First-principles data

Within MACE-MPA-0+D3(BJ) (machine-learned potential), Li2ZrTeO6 [R3] is found to have a ΔEf of -2.3 eV/atom.
Within PET-OMat-S (machine-learned potential), Nb2CN [Imm2] is found to have a ΔEf of -0.7 eV/atom.
Within DFT-PBE, dichromium pentafluoride (Cr2F5) [C2/c] is found to have a ΔEf of -2.5 eV/atom.
Within DFT (r2SCAN), Ba3HfTi2O9 [Pmm2] is found to have a ΔEf of -3.5 eV/atom.
Ga5Al3As2Sb6 [Pm] was studied in DFT-PBEsol, where its ΔEf equals -0.1 eV/atom.
nickel monogermanide (NiGe) [P213] was studied in MACE-MPA-0 (machine-learned potential), where its ΔEf equals -0.2 eV/atom.
ferroelectric lithium metatantalate was studied in DFT-PBEsol (remark: doubtful: it includes the strain energy of another functional's geometry), where its ΔEf equals -2.7 eV/atom. In experiments on it, the formation enthalpy is -1419.2 kJ/mol (hexagonal, 298 K).
YSc3Al3N7 [R3m] was studied in DFT-PBEsol, where its ΔEf equals -1.6 eV/atom.
Within DFT (r2SCAN), CaPbTi2O6 [P4/mmm] (remark: doubtful: it includes the strain energy of another functional's geometry) is found to have a ΔEf of -2.9 eV/atom.
3R-tungsten(IV) sulfide was studied in DFT (r2SCAN) (remark: doubtful: it includes the strain energy of another functional's geometry), where its ΔEf equals -0.9 eV/atom. In the lab, WS2 (P63/mmc) shows a formation enthalpy of -259.4 kJ/mol (thermochemical tables).
hafnium(IV) silicate (HfSiO4) [Cmmm] was studied in SCAN, where its ΔEf equals -3.2 eV/atom. Experimentally, HfSiO4 (hafnon (zircon structure), I41/amd) has a formation enthalpy of -2050.6 kJ/mol (298 K, drop solution calorimetry).
Within DFT-PBE, manganese metatitanate-II (remark: not the ground state) is found to have a ΔEf of -2.6 eV/atom. In the lab, MnTiO3 (trigonal, R-3) shows a formation enthalpy of -1358 kJ/mol (298 K).
GeSiSb2Cl2 [Pmm2] was studied in PBE+D3(BJ), where its ΔEf equals 0.0 eV/atom.
Within DFT-PBEsol, LaGe2TaO6 [P4/mmm] is found to have a ΔEf of -1.5 eV/atom.
Within PBE+D3(BJ), Sb2SSeI2 [Pmn21] is found to have a ΔEf of -0.5 eV/atom.
phenacite-type trigermanium tetranitride (initial structure: P63) was studied in DFT (LDA), where its ΔEf equals -0.3 eV/atom. As measured, Ge3N4 (phase not stated) has a formation enthalpy of -61.9 kJ/mol (298 K).
Within SCAN, 3C-SiC [F-43m] (remark: doubtful: it includes the strain energy of another functional's geometry) is found to have a ΔEf of -0.3 eV/atom. When it is measured, the formation enthalpy is -65.3 kJ/mol (cubic, beta, 298.15 K).
CaPbS2 [P4/mmm] was studied in DFT-PBE, where its ΔEf equals -1.3 eV/atom.
Within PBE+D3(BJ), GaB3N3P [Pmm2] is found to have a ΔEf of -0.3 eV/atom.
Within DFT-PBE, lead tin tetrafluoride (PbSnF4) [P21] is found to have a ΔEf of -2.3 eV/atom.
HfTiV2O8 [Imm2] was studied in r²SCAN+D3(BJ)-ATM, where its ΔEf equals -3.0 eV/atom.
InBGaAl2As5 [R3m] was studied in DFT-PBE (remark: doubtful: it includes the strain energy of another functional's geometry), where its ΔEf equals -0.1 eV/atom.
CdZnS2 [P-4m2] was studied in DFT-PBEsol, where its ΔEf equals -0.7 eV/atom.
Within PET-OMAD-S (machine-learned potential), Sr2Hg4CdIn [R-3m] is found to have a ΔEf of -0.4 eV/atom.